Crystal  Symmetry  Case  Functional  Remark  Result  lab value
copper cobalt tin sulfide (Cu2CoSnS4)  #42  +1% biaxial strain in the (001) plane  PET-OMat-S+D3(BJ) (machine-learned potential)  -  average volume per atom 19.1 Å^3/atom  unstrained Cu2CoSnS4 (I-42m): volume 19.63 Å³/atom (diffraction)
SnW3S7Se  #156  -  rev-vdW-DF2  doubtful: the gap is so narrow that the bands may be crossed or inverted  calculated bandgap 0.06 eV  -
PtCu2  #225  -  WC  -  calculated bandgap 0.00 eV  -
MnCd2Al  #225  -  PET-OMat-S (machine-learned potential)  -  lowest optical-branch frequency at the BZ center (negative for an imaginary mode) 107.0 1/cm  -
Ti3P2S3  P-62m  -  PBEsol  -  average volume per atom 16.2 Å^3/atom  -
ordered Sc0.75Al0.25N  #215  +0.75% uniaxial strain along [110]  SevenNet-0+D3(BJ) (machine-learned potential)  without LO-TO splitting  maximum zone-center phonon frequency (no LO-TO splitting) 686 1/cm  -
gallium nitride (GaN)  -  -  TPSS  -  average volume per atom 11.6 Å^3/atom  volume 11.52 Å³/atom (diffraction)
Al3As2Sb  #156  +1.5% biaxial strain in the (10-10) plane, other dimensions held  HSE06  -  calculated lowest direct band-gap energy E_dir 1.287 eV  -